{"formula": "SrGaSi(11-20) surface", "sg": "P-6m2, #187", "case": "t_film = 16.6 Å", "xc": "r2SCAN+rVV10", "electronic DOS in a window of about ±0.2 eV centered on the Fermi energy [states/eV per atom]": 0.312}
{"formula": "Cr₂Rh₃Pt₄", "sg": "C2/m, #12", "xc": "SevenNet-0 (machine-learned potential)", "remark": "not the ground state; without LO-TO splitting", "maximum zone-center phonon frequency (no LO-TO splitting) [1/cm]": 184}
{"formula": "ScGe", "sg": "P2₁/m, #11", "xc": "r²SCAN", "V/N [Å3/atom]": 19.1}
{"formula": "KBiSe₂", "sg": "R3m, #160", "case": "neutral Se monovacancy (site 1 of 2), supercell size: 28 atoms", "xc": "r2SCAN0", "theoretical maximum gap around the Fermi energy [eV]": 2.144, "theoretical HOMO-LUMO gap [eV]": 2.144, "lab value": "undoped KBiSe2 (R-3m): band gap 1.09 eV (powder, diffuse reflectance)"}
{"formula": "Mg₃BN₃", "sg": "P6₃/m, #176", "case": "neutral interstitial B, 28-atom supercell, elemental reference states", "xc": "PET-OMat-S+D3(BJ) (machine-learned potential)", "E_f [eV]": 3.38}
{"formula": "chalcopyrite CdGeP₂", "case": "Bi incorporated on the P sublattice, substitution level 1/16", "xc": "r²SCAN", "ΔE_sub [eV]": 1.22}
{"formula": "LiCrBr₄", "sg": "P2/m, #10", "case": "2D sheet, number of layers: 3", "xc": "vdW-DF-C09", "cleavage energy [J/m2]": 0.40}
{"formula": "zinc-blende AlAs", "sg": "F-43m, #216", "case": "neutral O interstitial defect, supercell size: 32 atoms", "xc": "r²SCAN", "maximum atomic displacement in the host lattice [Å]": 0.697}
{"formula": "Ti₄CrCN₄", "sg": "R3m, #160", "case": "neutral C monovacancy, supercell size: 40 atoms", "xc": "GGA-PBEsol", "electronic DOS in a window of about ±0.4 eV centered on the Fermi energy [states/eV per atom]": 0.423, "spin polarization near the Fermi level [%]": 5.01, "net μ_spin per cell [Bohr magnetons]": 7.81, "highest spin moment of any atom [Bohr magnetons]": 1.983}
{"formula": "SnGe₄S₂Te₃", "sg": "R3m, #160", "xc": "r²SCAN", "direction-averaged hole mass mh (harmonic mean) [m_0]": 0.396}
{"formula": "ZrAu₂Al", "sg": "P6₃/mmc, #194", "xc": "PET-OMat-S (machine-learned potential)", "E_form [eV per atom]": -0.57}
{"formula": "keithconnite (Pd₂₀Te₇)", "case": "Cl incorporated on the Te sublattice (12-fold site), substitution level 1/14", "xc": "r²SCAN", "ΔE_sub [eV]": 1.45}
{"formula": "Pd2GeO6", "case": "neutral O vacancy (next to 2 Ge and 1 Pd) in a sheet, 27-atom cell", "xc": "LAK", "remark": "doubtful", "EA [eV]": 6.20}
{"formula": "Mg2YIn3", "sg": "C2/m", "xc": "mBEEF", "electronic DOS in a window of about ±0.4 eV centered on the Fermi energy [states/eV per atom]": 0.392}
{"formula": "Ga₇P₂As₅", "sg": "Cm, #8", "case": "neutral As-on-P antisite defect (site 2 of 2), 28-atom supercell, elemental reference states", "xc": "HSE", "remark": "doubtful: it includes the strain energy of another functional's geometry", "E_f [eV]": 0.11}
{"formula": "ordered Cd₀.₅Zn₀.₅S(100) surface", "sg": "Pna2₁, #33", "case": "t_film = 10.2 Å", "xc": "GGA-PBEsol", "ionisation energy [eV]": 5.95}
{"formula": "HfCuGaAl", "sg": "Pmmm", "case": "Zn substituting for Ga, 1 in 8", "xc": "r2SCAN+SOC", "remark": "doubtful: it includes the strain energy of another functional's geometry", "ΔE_sub [eV]": 0.53}
{"formula": "Sc3RhAu2", "sg": "P4/mmm", "case": "neutral Rh vacancy, 24-atom cell, from the pure elements", "xc": "SCAN+rVV10", "remark": "doubtful: it includes the strain energy of another functional's geometry", "E_f [eV]": 2.68}
{"formula": "Sr₂ZrO₄", "sg": "Pbam, #55", "xc": "r²SCAN", "V/N [Å3/atom]": 15.0}
{"formula": "Ta₂WMo₃N₄", "sg": "P4mm, #99", "xc": "r2SCAN+SOC", "electronic DOS in a window of about ±0.2 eV centered on the Fermi energy [states/eV per atom]": 0.287}
{"formula": "Ta₂W₂MoN₅", "sg": "P-6m2, #187", "case": "Hf incorporated on the Ta sublattice, substitution level 1/8", "xc": "GGA-PBEsol", "remark": "doubtful: the cells may differ in a second way, such as a distortion that only some of them made, so their differences needn't come from the stated change", "ΔE_sub [eV]": -1.13}
{"formula": "Mg9CdAu6", "sg": "P-31m", "case": "far pair", "xc": "OFR2", "electronic DOS in a window of about ±0.4 eV centered on the Fermi energy [states/eV per atom]": 0.325}
{"formula": "Ti₃MoNi₂", "sg": "P4/mmm, #123", "xc": "SG4", "electronic DOS in a window of about ±0.2 eV centered on the Fermi energy [states/eV per atom]": 1.174}
{"formula": "LiInSe2", "sg": "I41/amd", "case": "Cl substituting for Se, 1 in 16", "xc": "r²SCAN", "a-axis lattice constant [Å]": 5.592, "c [Å]": 11.21, "mean dopant–neighbour distance over the 6 closest atoms [Å]": 2.863, "change in average atomic volume [%]": -0.586}
{"formula": "V₈Ir(110) surface", "sg": "I4/mmm, #139", "case": "t_film = 12.6 Å", "xc": "GGA-PBEsol", "work function [eV]": 4.85}
{"formula": "ZrMo₂SiC₄", "sg": "P3m1, #156", "xc": "GGA-PBEsol", "minimum optical phonon frequency ω_min at the Γ point (imaginary modes negative) [1/cm]": 83.32}
{"formula": "Ta₃V₂C₅(100) surface", "sg": "C2/m, #12", "case": "t_film = 17.7 Å", "xc": "GGA-PBEsol", "work function [eV]": 4.26}
{"formula": "TiV5Sn2", "sg": "P-4m2", "case": "Hf substituting for Ti, 1 in 4", "xc": "HSE", "remark": "doubtful: the cells may differ in a second way, such as a distortion that only some of them made, so their differences needn't come from the stated change", "electronic DOS in a window of about ±0.4 eV centered on the Fermi energy [states/eV per atom]": 0.776}
{"formula": "cubic perovskite BaFeO₃", "xc": "GGA-PBEsol", "a-axis lattice constant [Å]": 3.891, "lab value": "a = 3.97 Å (cubic perovskite, powder)"}
{"formula": "Ba₂CoNiGa₄", "sg": "P-1, #2", "xc": "PET-OMat-S (machine-learned potential)", "E_form [eV per atom]": -0.34}
{"formula": "Cu₂Co₂Cl₆IBr", "sg": "P1, #1", "xc": "LDA", "electronic DOS in a window of about ±0.4 eV centered on the Fermi energy [states/eV per atom]": 0.763, "spin polarization near the Fermi level [%]": -35.54, "highest spin moment of any atom [Bohr magnetons]": 2.455}
{"formula": "RbCu₂VS₄", "sg": "Ama2, #40", "case": "Cl incorporated on the S sublattice (next to 2 Cu and 1 V), substitution level 1/16", "xc": "GGA-PBEsol", "ΔE_sub [eV]": 0.47}